DFT results

In experiments on MnSn2 (I4/mcm), the ordered moment is 2.33 μB (for Mn). With HSE06, we obtain for MnSn2 (I4/mmm) (remark: not the ground state; doubtful: it relaxed to a cell whose proportions differ from the given one's by over 8%) an elastic constant C44 of -32.61 GPa and a largest spin moment on one atom of 4.481 μB.

Calculations on Sc3IrGaAl2SnGe (Ima2) with HSE06 yield a volume of 18.4 Å³/atom.

With HSE06+D3, we obtain for WMo2Se6 (P-6m2) (-1.5% biaxial strain in the (0001) plane) (remark: doubtful) a hole mass (harmonic mean over directions) of 0.628 m_e.

With HISS, we obtain for Co₈MoNb₂Ta (P3m1) (at 10 GPa) (remark: doubtful: the cell isn't fully relaxed) a density of states within about 0.4 eV of the Fermi level of 0.400 states/eV per atom, a spin polarisation near the Fermi level of 2.38 % and a largest spin moment on one atom of 2.171 μB.

Calculations on GeSi₅ (P3m1) (+2.4% uniaxial strain along [11-20]) with LDA yield a volume of 20.4 Å³/atom.

With vdW-DF, we obtain for SnSrSe₂ (Pmc2₁) a mean electron effective mass of 0.19 m_e.

With SevenNet-l3i5 (machine-learned potential), we obtain for AlIn₆As₆P (R3m) a formation energy of -0.26 eV/atom.

Calculations on InGeTe₃ (R3̄) (-4.5% biaxial strain in the (0001) plane) with rev-vdW-DF2 yield a volume of 29.9 Å³/atom.

Calculations on Co₃Ti₂Si (P6₃/mmc) with r2SCAN yield a lattice constant a of 4.784 Å, a lattice constant c of 7.296 Å, a density of 6.904 g/cm³ and a mean distance to the nearest neighbour of 2.419 Å.

Calculations on LiSrTeF (P4/nmm) with PBEsol+D3 yield a shear modulus (Hill average) of 28.01 GPa, a Young's modulus (Hill average) of 70.08 GPa, an elastic constant C11 of 92.26 GPa, an elastic constant C12 of 19.12 GPa and an elastic constant C13 of 34.35 GPa.

Calculations on MnZnSi (P4/nmm) with PBEsol (remark: not the ground state) yield a formation energy of -0.17 eV/atom.

In the lab, ZrW2 (Fd-3m) shows a volume of 18.51 Å³/atom (diffraction). Calculations on ZrW2 (Fd-3m) with SCAN yield a volume of 18.2 Å³/atom.

Calculations on SnAg (Pm3̄m) with TPSS yield a density of states within about 0.2 eV of the Fermi level of 0.354 states/eV per atom and a mean Fermi velocity of 12.14 10⁵ m/s.

Calculations on Ni₄CrZrTe₆ (Pm) (on the lattice of ZrTiNi4Te6) with HSE06 (remark: doubtful) yield a net magnetic moment of 0.04 μB/atom.

With WC, we obtain for PbRhO3 (P63/mmc) (on the lattice of BaRhO3) a density of states within about 0.2 eV of the Fermi level of 0.555 states/eV per atom.

Calculations on Pt2NiAgTi8 (P2/m) with PBEsol yield a formation energy of -0.36 eV/atom.

Calculations on Nb2IrCo (R-3m) with BLYP (remark: doubtful: it includes the strain energy of another functional's geometry) yield a formation energy of -0.13 eV/atom.

Calculations on CuAgSO₄ (I4̄) with PBEsol yield a volume of 13.1 Å³/atom.

Experimentally, VGdO4 (I41/amd) has a volume of 13.63 Å³/atom (diffraction). With r2SCAN, we obtain for zircon VGdO₄ a volume of 13.8 Å³/atom.

Calculations on Li₂MgSiTe₄ (I4̄2m) with PBEsol yield a mean electron effective mass of 0.34 m_e.

Calculations on PtNi₄Co₂Mn (Fmm2) with r2SCAN yield a net magnetic moment of 1.34 μB/atom.

Calculations on Ti2Pd2GaSb (Pmn21) with r2SCAN yield a volume of 18.6 Å³/atom.

Calculations on BiAlRbH (R3m) with MS2 yield a mean electron effective mass of 0.09 m_e.

With r2SCAN, we obtain for InScLu₂N (P4/mmm) (on the lattice of Y2ScInN) a density of states within about 0.2 eV of the Fermi level of 0.480 states/eV per atom, a shear modulus (Hill average) of 67.35 GPa, a Young's modulus (Hill average) of 158.1 GPa, an elastic constant C11 of 160.9 GPa, an elastic constant C12 of 27.86 GPa and an elastic constant C13 of 45.22 GPa.

With r2SCAN-L, we obtain for ScNbRu (Pmmm) a formation energy of -0.29 eV/atom.

Calculations on PdPt4Ni3 (I4/mmm) (+1% biaxial strain in the (110) plane) with PET-OMat-S (machine-learned potential) yield an energy relative to the unstrained cell of 2.818 meV/atom and a mean in-plane stress, positive in tension of 3.219 GPa.

With r2SCAN, we obtain for Co₇Zr (P6̄m2) a volume of 11.9 Å³/atom.

With EAM (force field), we obtain for Co2Cu7 (P-31m) a shear modulus (Hill average) of 53.62 GPa, a Young's modulus (Hill average) of 141.6 GPa, an elastic constant C11 of 226.6 GPa, an elastic constant C12 of 95.24 GPa, an elastic constant C13 of 74.62 GPa and an elastic constant C33 of 242.9 GPa.

Calculations on Be3HgTe4 (P-43m) with r2SCAN yield a bulk modulus of 54 GPa.

With r2SCAN, we obtain for GeSi₈C (R3m) (-4.5% uniaxial strain along [11-20], other dimensions held) a mean distance to the nearest neighbour of 2.180 Å, a shortest distance from C to its first shell of neighbours of 1.893 Å and a longest distance from C to its first shell of neighbours of 1.893 Å.

When ZrO2 (P21/c) is measured, the band gap is 5.5 eV. With HSE06, we obtain for ZrO₂ (Pbcn) a calculated band gap of 5.99 eV.

With PBEsol, we obtain for Cr2Al (P-3m1) (spins 120° spiral) a net magnetic moment of 0.00 μB/atom.